Simulation summary

Calculations on a neutral S-site vacancy (V<sub>S</sub>) (site 5 of 5) in cadmium sulfide (CdS) (space group R3m, #160) (40-atom cell) with DD-r2SCANH yield a calculated width of the largest electronic gap close to E<sub>F</sub> of 2.286 eV and a calculated occupied-unoccupied gap of 2.286 eV. Measurements on undoped CdS (P63mc) find a band gap of 2.42 eV.
Calculations on WFr<sub>2</sub>OCl<sub>5</sub> (space group I4mm, #107) with GGA-PBEsol yield an incompressibility of 11 GPa.
With GGA-PBEsol, we obtain for a neutral P-site vacancy (V<sub>P</sub>) (site 1 of 6) in AlGa<sub>4</sub>InP<sub>6</sub> (space group Pmm2, #25) (24-atom cell, from the pure elements) a ΔE<sub>f</sub> of 3.02 eV.
Calculations on GaRhZr<sub>4</sub> (space group I422, #97) with GGA-PBEsol yield a density of states within about 0.4 eV of the Fermi energy of 1.028 states/eV per atom.
Calculations on a Ga<sub>2</sub>In<sub>2</sub>STe<sub>5</sub>(010) slab (space group Cm, #8) (4.2 Å film) with HISS yield a calculated minimum direct energy gap of 2.322 eV.
Calculations on N substituting for C in ScZrSnC (space group P-6m2) (1 in 8) with rMS-RPBEl (remark: doubtful: it includes the strain energy of another functional's geometry) yield a substitution energy E<sub>sub</sub> of -1.71 eV.
Calculations on a Cu<sub>3</sub>NiPt(110) slab (space group Imm2, #44) (8.4 Å film) with DFT-LDA yield a WF of 5.45 eV.
With r²SCAN, we obtain for a (100)-cut slab of PtLa<sub>3</sub>Te<sub>2</sub> (about 9 Å thick (on the ordered crystal's own axes)) a density of states within about 0.2 eV of the Fermi energy of 0.829 states/eV per atom.
Calculations on a sheet of Hf2ZrTiS8 (space group Pm) (1 layer) with HSE06+D3 yield a calculated minimum direct energy gap of 1.553 eV.
With DFT-LDA, we obtain for beta-InSe (space group P63/mmc) an average volume per atom of 27.9 Å³ per atom.
With HSE, we obtain for Ba6Ni2SiO7 (space group P1) (close pair) a minimum Si–Si separation of 2.161 Å.
With HSE, we obtain for HgRbSbSe<sub>3</sub> (space group P2<sub>1</sub>/c, #14) a ΔH<sub>f</sub> of -0.62 eV/atom.
Calculations on the (100) surface of CaMgP (space group I4/mmm) (8.2 Å film) with DFT-LDA yield an electron affinity χ of 3.31 eV.
Calculations on Ti substituting for Ag in orthorhombic AgCNS (space group Pnnm) (1 in 8) with GGA-PBEsol (remark: doubtful) yield a total spin moment per cell of 2.981 Bohr magnetons.
Calculations on the (101) surface of Pu2Pd2In (space group P4/mbm) (5.2 Å film) with GGA-PBEsol (remark: not the ground state) yield a WF of 3.54 eV.
Calculations on Ni<sub>7</sub>MnMg<sub>4</sub> (space group P2/m, #10) (far pair) with DFT-LDA (remark: doubtful) yield a spin polarization near E<sub>F</sub> of 2.61 % and a total spin moment per cell of 6.466 Bohr magnetons.
Calculations on Nb<sub>3</sub>Ti<sub>3</sub>Zr (space group P2<sub>1</sub>/m, #11) with r²SCAN yield a shortest interatomic distance of 2.654 Å.
Calculations on magnesium zirconate (MgZrO<sub>3</sub>) (space group R3c, #161) with HSE yield a strong optical absorption onset E<sub>onset</sub> at 10 μm⁻¹ of 6.696 eV, a R(589 nm) of 9.834 %, an index of refraction at 589 nm of 1.914, an extinction coefficient κ (λ = 589 nm) of 0.000, an index of refraction at 193 nm of 2.511 and an extinction coefficient κ (λ = 193 nm) of 0.005.
Calculations on Hg<sub>2</sub>Mg<sub>2</sub>Te<sub>3</sub>Se (space group Pm, #6) with GGA-PBEsol yield a ΔH<sub>f</sub> of -0.54 eV/atom.
Calculations on Zn<sub>4</sub>Sc<sub>5</sub>La (space group P4/mmm, #123) with GGA-PBEsol yield a density of states within about 0.2 eV of the Fermi energy of 1.065 states/eV per atom.
With r²SCAN, we obtain for neutral H at an interstitial site (H<sub>i</sub>) in GaRh<sub>5</sub>S<sub>8</sub> (space group F222, #22) (28-atom cell) a density of states within about 0.4 eV of the Fermi energy of 0.398 states/eV per atom.
With AM05, we obtain for neutral antisite Al on the Ga sublattice (Al<sub>Ga</sub>) (site 3 of 3) in AlGa<sub>3</sub>In<sub>2</sub>Sb<sub>6</sub> (space group Pm, #6) (24-atom cell, from the pure elements) (remark: doubtful: it includes the strain energy of another functional's geometry) a ΔE<sub>f</sub> of 0.10 eV.
Calculations on the (010) surface of BaScAuS3 (space group P21/m) (3.9 Å film) with r²SCAN yield an IP of 5.45 eV.
Calculations on Li<sub>9</sub>Sb<sub>2</sub>As (space group Immm, #71) with MACE-MPA-0 (machine-learned potential) yield an average volume per atom of 16.6 Å³ per atom.
Calculations on the (010) surface of Sr2CdTeO6 (space group C2/m) (5.7 Å film) with r²SCAN yield a specific surface energy of 1.13 J/m^2.
With HSE, we obtain for a RuTlCs<sub>2</sub>F<sub>6</sub>(110) slab (space group Fm-3m, #225) (6.5 Å film) an electron affinity χ of 2.29 eV.
Calculations on a neutral Pt-site vacancy (V<sub>Pt</sub>) in GaCuPt<sub>2</sub> (space group I4/mmm, #139) (32-atom cell) with r²SCAN yield a mean radial displacement of the defect's first coordination shell (positive outward) of -0.056 Å and a max. displacement of host atoms of 0.085 Å.
With GGA-PBEsol, we obtain for Np<sub>3</sub>YSb<sub>4</sub> (space group Pm-3m, #221) a net spin moment of 1.48 μ_B/atom.
Calculations on an isolated sheet of zinc telluride (ZnTe) (space group R-3m, #166) (3 layers) with HSE06+D3 yield a m<sub>e</sub>* of 0.11 m₀.
Calculations on a sheet of CdAt2 (space group R-3m) (2 layers) with HSE06+D3 yield a calculated band gap of 2.54 eV.
With DFT-LDA, we obtain for a sheet of AuHS (space group Aem2) (3 layers) an IP of 5.02 eV.
Calculations on InCuAuY (space group F-43m, #216) with r²SCAN yield a calculated band gap of 0.00 eV.